According to PBE+D3, ordered Ga₀.₂₅Al₀.₇₅N [Cm, no. 8] (ε_biax = -1% in the (001) plane) has a hole conductivity effective mass (directional harmonic mean) of 0.674 mₑ, a strain-induced change in total energy of 2.692 meV atom⁻¹ and a mean biaxial stress (tension positive) of -4.009 GPa.

According to rev-vdW-DF2, Ti4WC5 [R-3m] has a DOS near E_F (about ±0.2 eV) of 0.246 states/eV per atom.

At the vdW-DF-C09 level, Ag1 Au1 Ti6 [I4/mmm, no. 139] (remark: doubtful) shows a net magnetic moment μ of 0.00 μ_B/atom.

At the GGA-PBEsol level, CaTiCd4Sb4 [P2/m] (+2.4% uniaxial strain along [010]) shows an a-axis lattice constant of 7.128 Å, a cell parameter along the b axis of 4.833 Å, a cell length c of 7.554 Å, a crystallographic density D_x of 6.539 g/cm^3, an average nearest-neighbor distance of 2.900 Å and a shortest center-to-vertex distance in the Ca coordination polyhedron of 3.145 Å.

According to LAK, Be1 Te5 Zn4 [I4̄m2, no. 119] has a calculated min. direct gap of 2.212 eV.

According to PET-OMat-S (machine-learned potential), rhombohedral BiFeO3 [R3c] (+2.4% biaxial strain in the (0001) plane) has a strain-induced change in total energy of 13.06 meV atom⁻¹ and a mean biaxial stress (tension positive) of 6.499 GPa.

At the r²SCAN0 level, BaTiO3 [Amm2] (+1.5% uniaxial strain along [010]) shows a calculated min. direct gap of 5.296 eV. As measured, unstrained BaTiO3 (tetragonal, P4mm) has a smallest direct gap of 3.05 eV (single crystal, 298 K, from k^2 extrapolation, optical absorption edge).

At the PW91 level, As1 Fe1 S1 Y1 [P4/nmm, no. 129] (alternating spin-up and spin-down (110) planes) shows a DOS near E_F (about ±0.4 eV) of 0.490 states/eV per atom and a largest atomic spin magnetic moment of 2.148 Bohr magnetons.

According to GGA-PBE, ScMn2Si2 [Pbcm] has an a-axis lattice constant of 7.536 Å, a cell parameter along the b axis of 7.213 Å and a cell length c of 5.067 Å.

According to PW91, La1 Ru3 Si2 [P6/mmm, no. 191] (initially P6/mmm) has a DOS near E_F (about ±0.4 eV) of 0.834 states/eV per atom.

According to r²SCAN+rVV10, AuGaTe2 [P-3m1] has a DOS near E_F (about ±0.2 eV) of 0.419 states/eV per atom and a mean carrier speed at the Fermi energy of 7.517 10⁵ m/s.

According to rev-vdW-DF2, ordered MoS₀.₅Se₀.₅Te [P3m1, no. 156] (ε_biax = -1% in the (0001) plane) has a strain-induced change in total energy of 2.677 meV atom⁻¹ and a mean biaxial stress (tension positive) of -1.939 GPa.

According to GGA-PBEsol, Br1 I2 Pb1 Rb1 [Pmmm, no. 47] (optimized at 1.5 GPa from an initial P21/m cell) has an enthalpy relative to the Pmmm phase of -0.120 meV atom⁻¹.

At the PET-MAD-S 1.6+D3(BJ) (machine-learned potential) level, C3 Si1 [P4̄m2, no. 115] (ε_biax = +3% in the (001) plane) shows a strain-induced change in total energy of 25.78 meV atom⁻¹ and a mean biaxial stress (tension positive) of 16.67 GPa.

According to PBE0, Al1 Ga1 O3 [R32, no. 155] (with the lattice vectors of InAlO₃) has a calculated min. direct gap of 4.607 eV. Measurements on Al1 Ga1 O3 (alloy, R-3c) find a band gap of 6.45 eV (film, XPS energy-loss onset).

At the GGA-PBEsol level, elpasolite Cs₂LiLaCl₆ ([001]–[110] shear strain: +2.25%) shows a strain-induced change in total energy of 0.478 meV atom⁻¹ and a shear stress of 0.230 GPa.